Simulation summary

| Compound | Space group | Case | expt. | Theory | Remark | Result |
|---|---|---|---|---|---|---|
| NaNbO2S | P4/mmm | at 15 GPa | - | PBEsol | - | electron band mass 0.21 m0 |
| Al3N2As | P3m1, No. 156 | - | - | SevenNet-0 (machine-learned potential) | - | Voigt–Reuss–Hill shear modulus 41.84 GPa; Young's modulus E in the Hill approximation 112.5 GPa; elastic constant C11 169.6 GPa; elastic constant C12 68.74 GPa; elastic constant C13 91.32 GPa; elastic constant C33 293.8 GPa |
| Ga3Al2BN6 | Cm, No. 8 | - | - | PBEsol | - | cell length a 11.23 Å; b lattice parameter 3.056 Å; c lattice constant 7.334 Å; D_calc 4.898 g/cm3; nearest-neighbor distance averaged over all atoms 1.796 Å; angle between the a and c axes of the conventional cell 105.4 degrees |
| Ta3SbS10 | P4mm, No. 99 | - | - | PBEsol | - | enthalpy of formation -0.27 eV per atom |
| barium nickel tetrafluoride (BaNiF4) | Cmc21, No. 36 | under uniaxial strain of +1.5% in the [100] direction | unstrained BaNiF4 (Cmc21): ordered moment = 1.96 μB (for Ni, 4.2 K, powder neutron diffraction) | PBEsol | - | largest local spin magnetic moment μ_spin 1.682 μ_B; strain energy 0.895 meV atom⁻¹; tension-positive uniaxial stress 1.438 GPa |
| Cd2Zn3S4Se | R3m, No. 160 | - | - | LAK | - | calculated band-gap energy 2.20 eV |
| pyrite platinum diphosphide | - | (001) in-plane biaxial strain of +3% | - | HSE06@PBE | - | calculated min. direct gap 2.068 eV |
| disilicon dinitride oxide (Si2N2O) | Cmc21, No. 36 | pressure: 8 GPa | - | PBEsol | - | longest O–X distance (X = first-shell neighbor) 1.625 Å; dilatation ΔV/V -7.283 % |
| Nb8As3P5 | Cm, No. 8 | - | - | r2SCAN+rVV10 | doubtful: the average over energy may be far from the value at the Fermi level itself, and can even change the other way | DOS within ~0.4 eV of EF 0.241 states/eV per atom |
| Ni3ZnSi | Pm-3m, No. 221 | - | - | SevenNet-0 (machine-learned potential) | - | V/N 16.2 Å^3/atom |
| Ni2Ga3 | P-3m1, No. 164 | - | - | PBEsol | - | DOS within ~0.2 eV of EF 0.280 states/eV per atom |
| Tl2Na3Ag3Se4 | Cm, No. 8 | - | - | PBE | - | enthalpy of formation -0.51 eV per atom |